Computed values

Task: estimate the GGA-PBEsol result for a Ge_Si center in orthorhombic Zr3SiN (Cmcm) (sublattice concentration 1/6).
Answer: density of states N(E) averaged over approximately EF ± 0.4 eV 0.496 states/eV per atom

Task: estimate the HSE result for a V_In[0] center (site 4 of 4) in tetragonal In9SnBi2 (P4/mmm) (24-atom supercell).
Answer: density of states N(E) averaged over approximately EF ± 0.4 eV 0.455 states/eV per atom

Task: estimate the r²SCAN result for MoCo2Ni (Fmmm).
Answer: density of states N(E) averaged over approximately EF ± 0.4 eV 1.117 states/eV per atom, GH 126.1 GPa, Young's modulus (Voigt–Reuss–Hill average) 328.4 GPa, Poisson's ratio (Voigt–Reuss–Hill average) 0.302, polycrystalline P-wave velocity 6.679 km s⁻¹ and transverse sound velocity vt of the polycrystalline aggregate 3.559 km s⁻¹

Task: estimate the r²SCAN+SOC result for a Sn_Au[0] center (6-fold site) in tetragonal Au7GaSn2Sb2 (I4/mmm) (24-atom supercell).
Answer: density of states N(E) averaged over approximately EF ± 0.4 eV 0.413 states/eV per atom

Task: estimate the HSE result for cubic ZrIn6 (Fm-3m).
Answer: density of states N(E) averaged over approximately EF ± 0.4 eV 0.477 states/eV per atom

Task: estimate the HSE12s result for tetragonal HfSb2 (I4/mcm).
Answer: density of states N(E) averaged over approximately EF ± 0.4 eV 0.237 states/eV per atom

Task: estimate the GGA-PBEsol result for Al substituting for Mg (next to 4 Ir and 10 Mg) in Mg6Ir2Ag (P-3m1) (1 in 24).
Answer: density of states N(E) averaged over approximately EF ± 0.4 eV 0.401 states/eV per atom

Task: estimate the r²SCAN result for orthorhombic MgZn3Ga2 (Immm).
Answer: density of states N(E) averaged over approximately EF ± 0.4 eV 0.257 states/eV per atom

Q: What does DFT-LDA give for monoclinic SrCaSi2N2 (P2_1/m)?
A: The density of states N(E) averaged over approximately EF ± 0.4 eV is 0.138 states/eV per atom.

Task: estimate the r²SCAN result for a P_C center (site 1 of 2) in Nb4AlC3 MAX phase (doped with 4.17% phosphorus).
Answer: density of states N(E) averaged over approximately EF ± 0.4 eV 0.332 states/eV per atom

Q: What does r²SCAN+rVV10 give for Pb substituting for Tl (site 2 of 2) in CoTl2GeO6 (R3) (1 in 8)?
A: The density of states N(E) averaged over approximately EF ± 0.4 eV is 0.211 states/eV per atom, the spin polarization around the Fermi energy is -82.39 %, the total spin moment per cell is 13 μ_B and the highest spin magnetic moment among all atomic sites is 2.709 μ_B.

Task: estimate the HSE result for a Ni_Ru center in orthorhombic La5Ru2Au (Fmmm) (sublattice concentration 1/8).
Answer: density of states N(E) averaged over approximately EF ± 0.4 eV 0.796 states/eV per atom

Q: What does r²SCAN give for a two-dimensional crystal of TaNi2Te3?
A: The density of states N(E) averaged over approximately EF ± 0.4 eV is 0.501 states/eV per atom.

Task: estimate the HSE result for a Ge_Rh center in B2 RhAl (sublattice concentration 1/32).
Answer: density of states N(E) averaged over approximately EF ± 0.4 eV 0.205 states/eV per atom

Task: estimate the r²SCAN result for a Br_Cl center (site 4 of 4) in triclinic W2NCl8 (P-1) (sublattice concentration 1/24).
Answer: density of states N(E) averaged over approximately EF ± 0.4 eV 0.506 states/eV per atom

Task: estimate the r²SCAN+SOC result for tetragonal Nb14VSn (P4/mmm).
Answer: density of states N(E) averaged over approximately EF ± 0.4 eV 1.107 states/eV per atom

Task: estimate the r²SCAN+rVV10 result for a Ni_Pt center in tetragonal Ta4Pt (I4/m) (sublattice concentration 1/5).
Answer: density of states N(E) averaged over approximately EF ± 0.4 eV 0.753 states/eV per atom

Q: What does HSE give for a Si_Al center (site 1 of 3) in monoclinic GaAl3N2As2 (Pm) (sublattice concentration 1/12)?
A: The density of states N(E) averaged over approximately EF ± 0.4 eV is 0.082 states/eV per atom.

Q: What does SG4 give for a Zn_Cu center in cubic YCu6O8Cl (Fm-3m) (sublattice concentration 1/12)?
A: The density of states N(E) averaged over approximately EF ± 0.4 eV is 0.424 states/eV per atom.

Task: estimate the r²SCAN result for orthorhombic BaAg2VS4 (I222).
Answer: density of states N(E) averaged over approximately EF ± 0.4 eV 0.264 states/eV per atom, spin polarization around the Fermi energy 91.37 % and highest spin magnetic moment among all atomic sites 1.109 μ_B

Q: What does optB86b-vdW give for a Ca_La center in rhombohedral LaFeO3 (doped with 25% calcium)?
A: The density of states N(E) averaged over approximately EF ± 0.4 eV is 0.560 states/eV per atom, the spin polarization around the Fermi energy is -58.06 %, the total spin moment per cell is 13.2 μ_B and the highest spin magnetic moment among all atomic sites is 2.885 μ_B.

Task: estimate the mBEEF result for an Ag_Mg center in tetragonal MgYPd2 (P4/mmm) (sublattice concentration 1/8).
Answer: density of states N(E) averaged over approximately EF ± 0.4 eV 0.384 states/eV per atom

Task: estimate the optPBE-vdW result for MnCoGe (P63/mmc).
Answer: density of states N(E) averaged over approximately EF ± 0.4 eV 0.792 states/eV per atom, spin polarization around the Fermi energy -12.20 % and highest spin magnetic moment among all atomic sites 2.469 μ_B
Experiment gives it an ordered moment of 2.4 μB (hexagonal Ni2In-type, for Mn, NMR).

Task: estimate the GGA-PBEsol result for a Ni_Cu center (4-fold site) in cubic SrCu7O12 (Im-3) (sublattice concentration 1/14).
Answer: density of states N(E) averaged over approximately EF ± 0.4 eV 0.608 states/eV per atom, spin polarization around the Fermi energy -8.54 %, total spin moment per cell 1.259 μ_B and highest spin magnetic moment among all atomic sites 0.704 μ_B